Computed values

Calculations on Ge4 Ni3 Pt1 (Pm) with MACE-MPA-0 (machine-learned potential) yield a volume per atom of 14.6 Å3/atom.
Calculations on Hg1 Pb1 Se2 (Cm) with rev-vdW-DF2 yield a volume per atom of 28.9 Å3/atom.
With GFN1-xTB (tight binding), we obtain for ordered Si0.5Ge0.25Sn0.25 (Pmm2) (ε_[001] = +3%, uniaxial) a volume per atom of 24.8 Å3/atom.
Calculations on Ga2AlBN4 (Pm) with DFT-r2SCAN yield a volume per atom of 9.7 Å3/atom.
Calculations on C5 Ca4 Ni3 (C2/m) with DFT-PBE yield a volume per atom of 15.7 Å3/atom.
Calculations on Al2 Ni1 Ta1 (I-4m2) (ε_[001] = -4.5%, uniaxial) with EAM (force field) (remark: doubtful: it relaxed to a cell whose proportions differ from the given one's by over 8%) yield a volume per atom of 15.2 Å3/atom.
With DFT-PBEsol, we obtain for RbLiF2 (C2/c) a volume per atom of 15.5 Å3/atom. In experiments on it, the volume is 15.92 Å³/atom (diffraction).
Calculations on ordered Hf1.5Ti0.5AlC (P3m1) (-0.75% isotropic strain within the (10-10) plane) with DFT-r2SCAN yield a volume per atom of 15.7 Å3/atom.